Relaxed structures from a DFT study of interstitial Pd in Dy2O3 (Ia-3)

They can include metastable forms and reference structures, such as a clean host or a free molecule. Learned potentials proposed many of the starting structures, and made any amorphous part.

A periodic cell (Dy32O48Pd, charge +2), relaxed in r2SCAN with forces of up to 0.11 eV/Å left:
81
Lattice="0 0 -10.5989 0 10.5989 0 10.5989 0 0" pbc="T T T"
Dy 2.616 2.972 -10.583
Dy 0.01 5.296 -10.595
Dy 5.289 10.584 -10.59
O 3.791 1.356 -9.557
O 6.736 3.853 -9.611
O 1.467 6.677 -9.516
O 6.199 6.676 -9.331
O 8.94 9.145 -9.327
O 9.556 1.486 -9.217
O 1.013 3.819 -9.214
O 4.205 9.093 -9.247
O 6.667 1.036 -9.07
O 3.893 4.229 -9.122
O 1.355 9.58 -9.114
O 9.101 6.522 -8.951
Dy 5.254 2.62 -8.302
Dy 0.139 8.004 -8.188
Dy 7.561 5.11 -8.008
Dy 2.978 0.005 -7.948
Dy 8.322 0.168 -7.879
Dy 2.306 5.271 -7.939
Pd 7.943 7.939 -7.943
Dy 5.146 7.872 -7.7
Dy 0.031 2.657 -7.585
O 6.782 9.356 -6.938
O 1.392 1.048 -6.764
O 9.216 4.243 -6.818
O 3.929 6.296 -6.772
O 4.271 1.458 -6.673
O 6.327 3.793 -6.671
O 6.943 6.733 -6.562
O 1.079 6.784 -6.64
O 9.682 9.203 -6.557
O 3.815 9.199 -6.371
O 9.148 1.426 -6.277
O 1.494 3.921 -6.33
Dy 2.667 2.305 -5.303
Dy 7.95 3 -5.275
Dy 5.281 5.265 -5.274
Dy 10.593 5.293 -5.297
Dy 2.65 7.608 -5.266
Dy 5.272 10.579 -5.292
Dy 0.042 0.054 -5.222
Dy 8.05 8.32 -5.165
O 6.795 1.344 -4.29
O 3.844 3.926 -4.295
O 9.103 6.663 -4.225
O 1.527 9.232 -4.203
O 1.112 1.549 -3.868
O 9.552 3.802 -3.912
O 4.254 6.768 -3.939
O 6.351 9.085 -3.949
O 3.958 0.992 -3.834
O 6.669 4.244 -3.798
O 1.362 6.333 -3.799
O 9.255 9.556 -3.729
Dy 5.299 2.622 -3.001
Dy 0.028 7.938 -2.951
Dy 2.962 5.27 -2.665
Dy 2.32 0.006 -2.621
Dy 7.593 0.006 -2.645
Dy 8.291 5.271 -2.643
Dy 10.583 2.654 -2.287
Dy 5.254 7.937 -2.336
O 6.629 6.322 -1.558
O 9.213 1.033 -1.49
O 1.324 4.284 -1.454
O 3.921 9.544 -1.488
O 6.331 1.475 -1.376
O 4.172 3.728 -1.419
O 9.528 6.787 -1.339
O 1.028 9.106 -1.348
O 3.756 6.643 -1.086
O 6.782 9.215 -1.064
O 1.439 1.35 -0.992
O 9.088 3.932 -1
Dy 5.243 5.224 -0.067
Dy 7.83 7.56 -0.123
Dy 0 0.009 -0.013
Dy 7.933 2.278 -0.014
Dy 2.634 8.268 -0.022

A periodic cell (Dy32O48Pd, charge +2, atomic moments summing to 1.9 μB), relaxed in r2SCAN with forces of up to 0.13 eV/Å left:
81
Lattice="0 0 -10.5989 0 10.5989 0 10.5989 0 0" pbc="T T T"
Dy 2.645 2.983 -10.595
Dy 5.29 10.59 -10.595
O 3.796 1.366 -9.556
O 6.765 3.906 -9.576
O 1.506 6.657 -9.541
O 9.046 9.206 -9.462
O 9.54 1.504 -9.224
O 1.043 3.791 -9.219
O 6.425 6.835 -9.21
O 4.222 9.087 -9.232
O 6.653 1.058 -9.092
O 3.923 4.261 -9.108
O 1.373 9.571 -9.12
O 9.209 6.42 -9.048
Dy 5.261 2.637 -8.292
Dy 0.15 7.945 -8.276
Dy 2.976 0.015 -7.952
Dy 7.609 5.13 -7.951
Dy 8.274 0.147 -7.936
Dy 2.308 5.263 -7.935
Pd 7.941 7.938 -7.944
Dy 0.022 2.64 -7.595
Dy 5.134 7.931 -7.612
O 1.361 1.016 -6.779
O 9.23 4.219 -6.795
O 3.911 6.306 -6.767
O 6.673 9.457 -6.839
O 4.241 1.486 -6.668
O 6.343 3.773 -6.663
O 1.061 6.79 -6.655
O 9.458 9.041 -6.677
O 6.837 6.671 -6.425
O 9.118 1.371 -6.311
O 1.488 3.911 -6.331
O 3.777 9.219 -6.346
Dy 5.268 0.003 -5.287
Dy 2.639 2.294 -5.292
Dy 7.949 2.972 -5.269
Dy 5.285 5.264 -5.28
Dy 10.593 5.286 -5.292
Dy 2.642 7.589 -5.264
Dy 0.005 10.593 -5.271
Dy 7.934 8.27 -5.137
O 6.777 1.358 -4.266
O 3.81 3.918 -4.26
O 9.089 6.649 -4.226
O 1.487 9.21 -4.244
O 1.024 1.468 -3.924
O 9.553 3.792 -3.917
O 4.265 6.774 -3.924
O 6.309 9.115 -3.913
O 3.921 1.022 -3.813
O 6.667 4.238 -3.797
O 1.369 6.327 -3.798
O 9.221 9.536 -3.779
Dy 5.29 2.637 -2.988
Dy 0.016 7.929 -2.978
Dy 7.593 0.019 -2.643
Dy 2.987 5.288 -2.645
Dy 8.29 5.258 -2.646
Dy 2.296 10.588 -2.644
Dy 10.593 2.64 -2.3
Dy 5.268 7.948 -2.31
O 9.216 1.039 -1.492
O 1.362 4.255 -1.475
O 6.661 6.341 -1.509
O 3.914 9.55 -1.49
O 6.33 1.485 -1.371
O 4.26 3.809 -1.364
O 9.573 6.761 -1.375
O 1.018 9.103 -1.364
O 6.793 9.227 -1.062
O 1.473 1.359 -1.028
O 9.106 3.919 -1.023
O 3.796 6.666 -1.044
Dy 7.949 7.606 -0.151
Dy -0.001 0.014 -0.008
Dy 7.933 2.304 -0.02
Dy 0.015 5.274 -0.001
Dy 5.279 5.283 -0.017
Dy 2.641 8.287 -0.024

A periodic cell (Dy32O48Pd, charge +4), relaxed in r2SCAN with forces of up to 0.13 eV/Å left:
81
Lattice="0 0 -10.5989 0 10.5989 0 10.5989 0 0" pbc="T T T"
O 3.814 1.378 -9.569
O 6.775 3.93 -9.613
O 1.504 6.663 -9.541
O 4.219 9.081 -9.264
O 8.905 9.153 -9.33
O 9.543 1.49 -9.237
O 1.061 3.79 -9.231
O 6.584 6.996 -9.166
O 6.653 1.085 -9.094
O 3.939 4.287 -9.133
O 1.374 9.602 -9.141
O 9.168 6.57 -8.903
Dy 5.259 2.659 -8.306
Dy 0.243 7.965 -8.258
Dy 2.997 0.032 -7.972
Dy 7.657 5.061 -7.977
Pd 7.958 7.943 -7.956
Dy 8.262 0.228 -7.934
Dy 2.323 5.255 -7.941
Dy 5.073 7.921 -7.655
Dy 0.06 2.627 -7.607
O 6.748 9.318 -7.007
O 1.38 0.999 -6.778
O 9.265 4.202 -6.819
O 3.945 6.284 -6.769
O 4.259 1.498 -6.681
O 6.374 3.799 -6.676
O 9.331 8.89 -6.746
O 7.007 6.735 -6.581
O 1.098 6.805 -6.649
O 3.813 9.223 -6.371
O 9.144 1.359 -6.298
O 1.504 3.91 -6.344
Dy 5.24 0.028 -5.268
Dy 2.651 2.302 -5.308
Dy 7.976 2.982 -5.268
Dy 5.27 5.223 -5.27
Dy 0.018 5.281 -5.295
Dy 2.674 7.595 -5.257
Dy 0.044 0.033 -5.237
Dy 7.937 8.244 -5.069
O 6.779 1.364 -4.3
O 3.833 3.92 -4.279
O 1.511 9.217 -4.255
O 9.098 6.636 -4.214
O 1.037 1.468 -3.933
O 9.571 3.798 -3.921
O 4.302 6.765 -3.937
O 6.3 9.128 -3.942
O 3.936 1.022 -3.831
O 6.684 4.242 -3.802
O 1.393 6.332 -3.811
O 9.239 9.528 -3.811
Dy 5.31 2.637 -2.997
Dy 0.046 7.927 -2.991
Dy 7.61 0.042 -2.672
Dy 3.001 5.296 -2.664
Dy 8.307 5.245 -2.641
Dy 2.319 10.59 -2.649
Dy 0.009 2.651 -2.315
Dy 5.272 7.958 -2.321
O 9.233 1.044 -1.51
O 1.383 4.265 -1.483
O 6.678 6.357 -1.5
O 3.925 9.554 -1.502
O 6.347 1.489 -1.392
O 4.281 3.819 -1.379
O 9.616 6.757 -1.37
O 1.015 9.121 -1.376
O 3.807 6.668 -1.057
O 6.819 9.249 -1.099
O 1.485 1.367 -1.035
O 9.137 3.923 -1.012
Dy 7.98 7.642 -0.242
Dy 5.273 5.253 -0.075
Dy 2.643 8.291 -0.056
Dy 5.299 0.006 -0.018
Dy 0.049 0.064 -0.041
Dy 7.942 2.307 -0.045
Dy 2.668 2.984 -0.005
Dy 0.081 5.257 -0.047

A periodic cell (Dy32O48Pd), relaxed in r2SCAN:
81
Lattice="0 0 -10.5989 0 10.5989 0 10.5989 0 0" pbc="T T T"
Dy 2.623 2.968 -10.585
O 3.838 1.377 -9.577
O 6.777 3.92 -9.554
O 1.492 6.605 -9.581
O 9.038 9.204 -9.576
O 1.324 9.317 -9.332
O 9.508 1.525 -9.244
O 1.029 3.804 -9.219
O 6.316 6.782 -9.233
O 4.253 9.095 -9.236
O 6.649 1.036 -9.11
O 3.919 4.243 -9.102
O 9.187 6.292 -9.13
Dy 5.303 2.661 -8.296
Dy 10.55 7.852 -8.312
Dy 3.188 0 -7.951
Dy 7.57 5.299 -7.951
Dy 8.265 0 -7.949
Dy 2.312 5.3 -7.95
Pd 0.649 10.596 -7.945
Dy 10.55 2.745 -7.59
Dy 5.304 7.938 -7.604
O 9.187 4.305 -6.771
O 3.919 6.356 -6.799
O 6.649 9.562 -6.791
O 4.251 1.504 -6.664
O 6.316 3.817 -6.668
O 1.028 6.795 -6.682
O 9.51 9.076 -6.658
O 1.319 1.284 -6.563
O 9.036 1.396 -6.324
O 1.493 3.995 -6.32
O 6.778 6.678 -6.347
O 3.84 9.222 -6.324
Dy 5.305 0.011 -5.276
Dy 7.923 3.011 -5.289
Dy 5.279 5.32 -5.292
Dy 10.589 5.319 -5.286
Dy 2.621 7.632 -5.317
Dy 7.927 8.29 -5.297
Dy 10.538 0.048 -5.202
Dy 2.647 2.363 -5.238
O 9.075 6.674 -4.254
O 1.468 9.249 -4.271
O 6.782 1.387 -4.241
O 3.814 3.959 -4.23
O 1.05 1.512 -3.853
O 9.546 3.805 -3.925
O 4.227 6.813 -3.939
O 6.323 9.109 -3.929
O 3.929 1.066 -3.79
O 6.655 4.273 -3.798
O 1.363 6.356 -3.805
O 9.191 9.546 -3.775
Dy 5.295 2.665 -2.977
Dy 10.583 7.94 -3.005
Dy 7.576 0.001 -2.651
Dy 8.282 5.299 -2.651
Dy 2.306 0.001 -2.65
Dy 2.973 5.3 -2.65
Dy 10.581 2.659 -2.295
Dy 5.292 7.934 -2.325
O 9.192 1.05 -1.525
O 1.362 4.243 -1.498
O 6.655 6.329 -1.504
O 3.928 9.535 -1.51
O 6.323 1.49 -1.374
O 4.229 3.787 -1.363
O 9.545 6.794 -1.377
O 1.05 9.088 -1.445
O 3.814 6.64 -1.07
O 6.782 9.213 -1.063
O 1.468 1.351 -1.029
O 9.075 3.926 -1.046
Dy 2.647 8.237 -0.064
Dy 10.538 10.555 -0.094
Dy 7.925 2.31 -0.005
Dy 5.28 5.279 -0.01
Dy 10.589 5.281 -0.016
Dy 7.923 7.589 -0.012
Dy 5.304 10.589 -0.025

A periodic cell (Dy32O48Pd, charge +1, atomic moments summing to 1 μB), relaxed in r2SCAN:
81
Lattice="0 0 -10.5989 0 10.5989 0 10.5989 0 0" pbc="T T T"
Dy 2.622 2.973 -10.591
Dy 10.592 5.298 -10.585
Dy 5.295 10.583 -10.588
O 3.794 1.356 -9.556
O 6.754 3.869 -9.588
O 1.494 6.667 -9.534
O 9.056 9.199 -9.464
O 6.218 6.695 -9.294
O 9.558 1.501 -9.219
O 1.024 3.809 -9.216
O 4.222 9.096 -9.233
O 6.671 1.034 -9.085
O 3.903 4.229 -9.113
O 9.172 6.398 -9.063
O 1.373 9.567 -9.113
Dy 5.266 2.62 -8.298
Dy 0.109 7.973 -8.241
Dy 7.563 5.159 -7.978
Dy 2.977 0.004 -7.946
Dy 8.319 0.119 -7.909
Dy 2.306 5.273 -7.941
Pd 7.942 7.938 -7.944
Dy 0.017 2.657 -7.589
Dy 5.175 7.903 -7.646
O 1.38 1.048 -6.774
O 9.212 4.243 -6.802
O 3.91 6.31 -6.774
O 6.71 9.478 -6.825
O 4.26 1.468 -6.671
O 6.325 3.777 -6.668
O 1.062 6.78 -6.654
O 9.664 9.182 -6.593
O 6.827 6.677 -6.423
O 3.79 9.209 -6.353
O 9.129 1.409 -6.299
O 1.49 3.921 -6.331
Dy 2.662 2.304 -5.296
Dy 7.944 2.99 -5.279
Dy 5.295 5.286 -5.286
Dy 10.588 5.293 -5.299
Dy 2.638 7.602 -5.273
Dy 5.291 10.578 -5.302
Dy 0.025 0.036 -5.245
Dy 8.004 8.308 -5.189
O 6.793 1.351 -4.269
O 3.825 3.923 -4.277
O 9.1 6.664 -4.234
O 1.513 9.231 -4.216
O 1.087 1.53 -3.886
O 9.551 3.797 -3.918
O 4.248 6.778 -3.933
O 6.343 9.092 -3.923
O 3.943 1.011 -3.819
O 6.667 4.243 -3.798
O 1.36 6.332 -3.8
O 9.239 9.553 -3.75
Dy 5.292 2.628 -2.998
Dy 0.019 7.94 -2.966
Dy 2.967 5.271 -2.66
Dy 2.316 0.006 -2.628
Dy 7.592 0.004 -2.639
Dy 8.291 5.274 -2.65
Dy 10.591 2.649 -2.29
Dy 5.265 7.936 -2.322
O 9.216 1.035 -1.491
O 1.34 4.266 -1.469
O 6.644 6.324 -1.538
O 3.924 9.544 -1.488
O 6.331 1.48 -1.37
O 4.196 3.747 -1.402
O 9.54 6.784 -1.366
O 1.036 9.099 -1.355
O 3.77 6.645 -1.073
O 6.783 9.213 -1.055
O 1.459 1.354 -1.011
O 9.09 3.926 -1.019
Dy 7.878 7.568 -0.099
Dy 7.939 2.287 -0.009
Dy 5.259 5.241 -0.044
Dy 2.645 8.274 -0.015
Dy 10.587 10.59 -0.002

A periodic cell (Dy32O48Pd, charge +3, atomic moments summing to 1 μB), relaxed in r2SCAN with forces of up to 0.12 eV/Å left:
81
Lattice="0 0 -10.5989 0 10.5989 0 10.5989 0 0" pbc="T T T"
O 3.812 1.369 -9.568
O 6.765 3.895 -9.611
O 1.493 6.672 -9.537
O 6.405 6.806 -9.267
O 4.224 9.089 -9.258
O 8.937 9.151 -9.337
O 9.557 1.488 -9.234
O 1.05 3.805 -9.23
O 6.664 1.064 -9.091
O 3.93 4.268 -9.13
O 1.371 9.59 -9.132
O 9.151 6.544 -8.945
Dy 5.266 2.644 -8.308
Dy 0.195 7.979 -8.237
Dy 2.995 0.019 -7.966
Dy 7.627 5.089 -7.993
Pd 7.959 7.944 -7.956
Dy 8.29 0.198 -7.919
Dy 2.323 5.268 -7.946
Dy 5.123 7.907 -7.675
Dy 0.052 2.643 -7.604
O 6.766 9.343 -6.967
O 1.389 1.019 -6.782
O 9.253 4.223 -6.821
O 3.946 6.297 -6.78
O 4.268 1.481 -6.682
O 6.36 3.799 -6.678
O 1.094 6.797 -6.655
O 6.981 6.735 -6.575
O 9.512 9.08 -6.644
O 3.825 9.214 -6.374
O 9.152 1.392 -6.301
O 1.507 3.917 -6.344
Dy 0.038 0.017 -5.262
Dy 5.267 0.012 -5.283
Dy 2.659 2.301 -5.311
Dy 7.972 2.989 -5.278
Dy 5.281 5.244 -5.278
Dy 0.015 5.291 -5.302
Dy 2.669 7.599 -5.27
Dy 7.995 8.282 -5.128
O 6.795 1.358 -4.297
O 3.842 3.924 -4.286
O 9.106 6.653 -4.228
O 1.52 9.22 -4.246
O 6.336 9.113 -3.951
O 1.062 1.489 -3.923
O 9.57 3.804 -3.926
O 4.288 6.77 -3.942
O 3.951 1.014 -3.837
O 6.684 4.245 -3.809
O 1.388 6.333 -3.81
O 9.252 9.541 -3.775
Dy 5.314 2.636 -3
Dy 0.044 7.933 -2.978
Dy 7.611 0.027 -2.662
Dy 2.998 5.292 -2.662
Dy 8.307 5.26 -2.651
Dy 2.321 10.594 -2.651
Dy 0.004 2.651 -2.313
Dy 5.274 7.954 -2.335
O 9.233 1.042 -1.504
O 1.368 4.274 -1.476
O 6.665 6.345 -1.537
O 3.93 9.553 -1.503
O 6.347 1.484 -1.387
O 4.257 3.798 -1.39
O 9.582 6.773 -1.362
O 1.03 9.116 -1.371
O 3.798 6.667 -1.067
O 6.811 9.233 -1.085
O 1.476 1.363 -1.027
O 9.122 3.929 -1.016
Dy 7.922 7.604 -0.185
Dy 5.28 5.27 -0.051
Dy 0.037 0.043 -0.035
Dy 7.946 2.299 -0.035
Dy 2.659 2.986 -0.002
Dy 0.051 5.275 -0.03
Dy 2.649 8.287 -0.043
Dy 5.304 10.594 -0.011

A periodic cell (Dy32O48Pd, charge -2), relaxed in r2SCAN with forces of up to 0.12 eV/Å left:
81
Lattice="0 0 -10.5989 0 10.5989 0 10.5989 0 0" pbc="T T T"
Dy 0.076 0.079 -10.531
O 4.029 1.447 -9.938
O 6.774 3.922 -9.602
O 1.493 6.692 -9.578
O 9.121 9.262 -9.563
O 3.912 4.471 -9.251
O 6.344 6.797 -9.27
O 4.302 9.048 -9.268
O 9.501 1.503 -9.205
O 0.695 4.024 -9.212
O 6.687 1.021 -9.117
O 9.192 6.405 -9.117
O 1.415 9.512 -9.118
Dy 5.205 2.641 -8.367
Dy 0.008 7.961 -8.297
Pd 2.302 2.322 -8.234
Dy 2.241 5.216 -7.953
Dy 7.568 5.299 -8
Dy 3.054 10.479 -7.933
Dy 8.271 10.586 -7.944
Dy 10.444 2.732 -7.611
Dy 5.286 7.884 -7.618
O 9.128 4.324 -6.77
O 3.875 6.296 -6.807
O 6.677 9.48 -6.822
O 4.512 1.346 -6.686
O 6.304 3.805 -6.731
O 1.007 6.785 -6.68
O 9.527 9.077 -6.666
O 1.556 0.516 -6.474
O 6.769 6.638 -6.364
O 9.089 1.367 -6.332
O 3.867 9.118 -6.308
O 1.335 3.923 -6.13
Dy 2.637 2.218 -5.406
Dy 5.247 5.25 -5.354
Dy 7.883 2.989 -5.321
Dy 10.532 5.319 -5.285
Dy 2.607 7.597 -5.312
Dy 7.943 8.245 -5.312
Dy 5.314 10.525 -5.291
Dy 10.566 10.574 -5.235
O 6.811 1.339 -4.261
O 3.8 3.872 -4.311
O 9.055 6.673 -4.217
O 1.489 9.18 -4.172
O 4.236 6.771 -3.973
O 1.011 1.502 -3.912
O 9.473 3.79 -3.938
O 6.389 9.053 -3.932
O 3.923 1.002 -3.826
O 6.63 4.238 -3.834
O 1.338 6.347 -3.801
O 9.21 9.489 -3.771
Dy 5.282 2.607 -3.026
Dy 10.588 7.954 -2.958
Dy 2.303 0.008 -2.651
Dy 2.983 5.275 -2.726
Dy 8.238 5.296 -2.666
Dy 7.642 10.586 -2.656
Dy 5.288 7.939 -2.361
Dy 10.577 2.667 -2.333
O 9.255 1.041 -1.485
O 4.28 3.828 -1.467
O 1.342 4.296 -1.549
O 6.661 6.381 -1.546
O 3.935 9.528 -1.537
O 6.397 1.487 -1.421
O 9.476 6.84 -1.397
O 1.034 9.125 -1.338
O 1.486 1.416 -1.093
O 9.065 3.947 -1.075
O 3.778 6.663 -1.128
O 6.829 9.208 -1.118
Dy 2.651 3.043 -0.099
Dy 5.302 5.307 -0.077
Dy 10.571 5.384 -0.057
Dy 7.941 2.306 -0.014
Dy 7.942 7.647 -0.015
Dy 2.663 8.271 -0.024
Dy 5.36 10.564 -0.035

A periodic cell (Dy32O48Pd, charge -2, atomic moments summing to 1.6 μB), relaxed in r2SCAN with forces of up to 0.25 eV/Å left:
81
Lattice="0 0 -10.5989 0 10.5989 0 10.5989 0 0" pbc="T T T"
Dy 0.143 0.143 -10.461
O 3.958 1.396 -9.776
O 6.771 3.927 -9.583
O 1.496 6.66 -9.586
O 9.139 9.257 -9.556
O 3.908 4.432 -9.288
O 6.356 6.806 -9.264
O 4.287 9.051 -9.266
O 9.439 1.516 -9.189
O 0.828 3.958 -9.21
O 6.659 1.018 -9.109
O 9.197 6.366 -9.119
O 1.416 9.441 -9.091
Pd 2.274 2.275 -8.33
Dy 5.189 2.685 -8.309
Dy 0.003 7.924 -8.302
Dy 7.581 5.292 -7.987
Dy 3.036 10.466 -7.964
Dy 8.255 10.575 -7.956
Dy 2.295 5.189 -7.919
Dy 10.463 2.643 -7.57
Dy 5.295 7.897 -7.62
O 9.147 4.294 -6.779
O 3.889 6.347 -6.82
O 6.668 9.485 -6.808
O 4.434 1.317 -6.697
O 6.348 3.784 -6.714
O 1.021 6.771 -6.678
O 9.537 9.065 -6.668
O 1.402 0.821 -6.643
O 6.769 6.633 -6.362
O 9.053 1.34 -6.317
O 3.826 9.147 -6.311
O 1.315 3.908 -6.172
Dy 2.686 2.296 -5.415
Dy 5.217 5.218 -5.387
Dy 7.897 2.985 -5.308
Dy 10.536 5.316 -5.294
Dy 2.617 7.582 -5.314
Dy 7.943 8.253 -5.308
Dy 5.31 10.536 -5.289
Dy 10.58 10.579 -5.27
O 3.784 3.89 -4.256
O 6.806 1.341 -4.249
O 9.063 6.681 -4.218
O 1.485 9.198 -4.24
O 4.241 6.77 -3.972
O 1.019 1.497 -3.945
O 9.487 3.798 -3.937
O 6.386 9.063 -3.924
O 3.927 1.021 -3.834
O 6.633 4.242 -3.835
O 1.34 6.356 -3.799
O 9.216 9.516 -3.782
Dy 5.29 2.618 -3.022
Dy 10.592 7.966 -2.957
Dy 2.303 0.003 -2.681
Dy 2.983 5.296 -2.707
Dy 8.253 5.297 -2.662
Dy 7.646 10.592 -2.64
Dy 5.296 7.942 -2.351
Dy 10.573 2.649 -2.35
O 1.339 4.287 -1.552
O 9.255 1.049 -1.465
O 4.292 3.825 -1.457
O 6.68 6.386 -1.541
O 3.936 9.536 -1.541
O 6.364 1.484 -1.407
O 9.515 6.824 -1.388
O 1.048 9.141 -1.349
O 1.514 1.416 -1.165
O 9.065 3.937 -1.067
O 3.797 6.667 -1.118
O 6.821 9.216 -1.09
Dy 2.639 3.037 -0.139
Dy 5.316 5.31 -0.068
Dy 7.922 2.303 -0.003
Dy 10.577 5.336 -0.024
Dy 7.964 7.648 -0.013
Dy 2.648 8.255 -0.031
Dy 5.334 10.58 -0.026

A periodic cell (Dy32O48Pd, charge -1, atomic moments summing to 0.8 μB), relaxed in r2SCAN with forces of up to 0.17 eV/Å left:
81
Lattice="0 0 -10.5989 0 10.5989 0 10.5989 0 0" pbc="T T T"
Dy 0.049 0.05 -10.556
O 3.88 1.357 -9.727
O 6.782 3.917 -9.586
O 1.491 6.664 -9.573
O 9.119 9.242 -9.571
O 3.933 4.436 -9.266
O 6.354 6.798 -9.264
O 4.279 9.053 -9.254
O 9.514 1.492 -9.203
O 0.877 3.882 -9.247
O 6.663 1.031 -9.113
O 9.208 6.357 -9.114
O 1.401 9.514 -9.114
Pd 2.327 2.326 -8.281
Dy 5.22 2.668 -8.316
Dy 0.003 7.939 -8.307
Dy 7.577 5.291 -7.987
Dy 8.26 10.575 -7.955
Dy 2.289 5.219 -7.935
Dy 3.056 10.462 -7.944
Dy 5.3 7.888 -7.621
Dy 10.465 2.66 -7.547
O 9.144 4.279 -6.781
O 3.897 6.314 -6.808
O 6.665 9.492 -6.814
O 1.355 0.88 -6.723
O 4.436 1.338 -6.671
O 6.315 3.795 -6.707
O 1.018 6.782 -6.687
O 9.541 9.08 -6.678
O 6.782 6.641 -6.36
O 9.052 1.351 -6.325
O 3.822 9.144 -6.324
O 1.338 3.935 -6.167
Dy 2.669 2.289 -5.386
Dy 7.889 2.984 -5.303
Dy 5.261 5.261 -5.343
Dy 10.531 5.324 -5.295
Dy 2.616 7.577 -5.315
Dy 7.945 8.263 -5.311
Dy 5.309 10.532 -5.281
Dy 10.581 10.58 -5.279
O 6.797 1.341 -4.25
O 3.796 3.897 -4.289
O 9.059 6.683 -4.22
O 1.49 9.209 -4.25
O 4.242 6.782 -3.963
O 1.032 1.492 -3.941
O 9.494 3.793 -3.938
O 6.383 9.059 -3.922
O 3.918 1.018 -3.822
O 6.64 4.244 -3.822
O 1.341 6.355 -3.807
O 9.218 9.529 -3.795
Dy 5.291 2.617 -3.027
Dy 10.586 7.955 -2.977
Dy 2.298 0.003 -2.667
Dy 2.983 5.301 -2.716
Dy 8.263 5.293 -2.659
Dy 7.627 10.586 -2.65
Dy 10.575 2.65 -2.345
Dy 5.293 7.945 -2.342
O 1.349 4.28 -1.551
O 9.241 1.034 -1.485
O 4.28 3.823 -1.461
O 6.682 6.383 -1.545
O 3.925 9.541 -1.525
O 6.355 1.489 -1.395
O 9.527 6.81 -1.386
O 1.035 9.119 -1.363
O 1.491 1.402 -1.092
O 9.08 3.926 -1.063
O 3.792 6.666 -1.111
O 6.808 9.218 -1.077
Dy 2.66 3.058 -0.143
Dy 5.323 5.309 -0.072
Dy 7.937 2.298 -0.003
Dy 10.578 5.326 -0.023
Dy 7.955 7.628 -0.019
Dy 2.649 8.26 -0.03
Dy 5.324 10.581 -0.026

A periodic cell (Dy32O48Pd), relaxed in r2SCAN with forces of up to 0.17 eV/Å left:
81
Lattice="0 0 -10.5989 0 10.5989 0 10.5989 0 0" pbc="T T T"
Dy 5.291 0.005 -10.597
Dy 10.575 0.008 -10.587
Dy 7.898 2.248 -10.595
Dy 7.918 7.617 -10.581
Dy 2.663 8.411 -10.573
Dy 10.26 5.105 -10.457
O 3.793 1.371 -9.559
O 6.812 3.92 -9.556
O 9.088 9.225 -9.534
O 1.604 6.853 -9.296
O 9.515 1.494 -9.208
O 0.984 3.736 -9.186
O 6.321 6.78 -9.218
O 4.274 9.137 -9.201
O 6.651 1.023 -9.089
O 3.927 4.224 -9.078
O 1.36 9.628 -9.094
O 9.19 6.379 -9.026
Dy 5.286 2.637 -8.289
Dy -0.001 7.983 -8.252
Dy 2.992 0.013 -7.934
Dy 2.303 5.269 -7.908
Dy 7.573 5.292 -7.921
Dy 8.271 10.582 -7.928
Dy 10.583 2.6 -7.561
Dy 5.28 7.94 -7.6
O 1.364 1.005 -6.759
O 9.209 4.232 -6.805
O 3.916 6.325 -6.789
O 6.661 9.53 -6.787
O 4.253 1.487 -6.669
O 6.337 3.786 -6.677
O 1.007 6.782 -6.623
O 9.537 9.098 -6.642
O 9.086 1.335 -6.313
O 1.474 3.896 -6.311
O 6.787 6.662 -6.331
O 3.79 9.217 -6.339
Dy 2.636 2.271 -5.296
Dy 7.937 2.968 -5.301
Dy 5.306 5.282 -5.325
Dy 10.583 5.279 -5.289
Dy 2.628 7.599 -5.304
Dy 7.952 8.268 -5.278
Dy 5.293 10.577 -5.299
Dy 10.587 10.553 -5.264
O 6.789 1.35 -4.256
O 3.83 3.882 -4.314
O 9.101 6.65 -4.227
O 1.483 9.187 -4.223
O 4.273 6.785 -3.954
O 1.031 1.458 -3.926
O 9.524 3.772 -3.941
O 6.351 9.097 -3.937
O 3.915 1.021 -3.806
O 6.651 4.236 -3.816
O 1.388 6.308 -3.824
O 9.237 9.496 -3.759
Dy 5.297 2.618 -3.001
Dy 0.02 7.871 -2.917
Dy 3.061 5.274 -2.78
Dy 8.254 5.279 -2.666
Dy 7.608 10.573 -2.655
Dy 2.288 10.587 -2.646
Dy 10.561 2.598 -2.344
Dy 5.314 7.958 -2.314
O 1.343 4.142 -1.616
O 9.199 1.01 -1.486
O 6.669 6.337 -1.497
O 3.929 9.587 -1.496
O 6.326 1.466 -1.383
O 4.266 3.782 -1.394
O 1.025 9.117 -1.352
O 9.496 6.717 -1.311
O 9.003 3.838 -1.099
O 3.921 6.753 -1.066
O 1.472 1.351 -1.042
O 6.789 9.222 -1.042
Pd 2.012 5.759 -0.424
Dy 2.624 2.97 -0.012
Dy 5.292 5.283 -0.006
